First-principles data

According to GGA-PBE, Ba<sub>3</sub>Cu<sub>2</sub>Au<sub>2</sub> (Immm) has an E<sub>form</sub> of -0.4 eV/atom. At the r²SCAN level, RbPbBiF<sub>6</sub> (Imm2) shows an E<sub>form</sub> of -2.7 eV/atom. At the r²SCAN level, Hg<sub>3</sub>Se<sub>2</sub>Cl<sub>2</sub> (I2<sub>1</sub>3) shows an E<sub>form</sub> of -0.6 eV/atom. According to r²SCAN, Heusler Ni<sub>2</sub>HfAl has an E<sub>form</sub> of -0.6 eV/atom. Experiment gives Ni2HfAl (Fm-3m) a formation enthalpy of -232.8 kJ/mol (high-temperature direct synthesis calorimetry). According to r²SCAN, YIr2B2C (I4/mmm) has an E<sub>form</sub> of -0.6 eV/atom. At the r²SCAN level, NpAsTe (P21/m) shows an E<sub>form</sub> of -1.2 eV/atom. According to r²SCAN, LiLu2CCl2 (P-3m1) has an E<sub>form</sub> of -1.6 eV/atom. According to r2SCAN+U, Na<sub>3</sub>MoO<sub>4</sub>Br (P4/nmm) has an E<sub>form</sub> of -2.1 eV/atom. According to r²SCAN, CaTbAl<sub>6</sub>H (Amm2) (spin-unpolarized) has an E<sub>form</sub> of -0.3 eV/atom. According to r²SCAN, hexagonal UPt<sub>3</sub> has an E<sub>form</sub> of -0.9 eV/atom. According to r²SCAN, NpNSe (P4/nmm) has an E<sub>form</sub> of -1.5 eV/atom. According to r²SCAN, TiTa2Al2C4 (R-3m) has an E<sub>form</sub> of -0.5 eV/atom. According to r2SCAN+D4, Hf<sub>2</sub>N<sub>2</sub>ICl (Pmmn) has an E<sub>form</sub> of -1.9 eV/atom. According to r²SCAN, Cu<sub>3</sub>CdGaS<sub>4</sub> (Fmm2) has an E<sub>form</sub> of -0.5 eV/atom. According to r²SCAN, aluminate sodalite Ca<sub>4</sub>Al<sub>6</sub>O<sub>12</sub>Te has an E<sub>form</sub> of -3.2 eV/atom. At the r²SCAN level, yttrium oxybromide (P4/nmm) shows an E<sub>form</sub> of -3.2 eV/atom.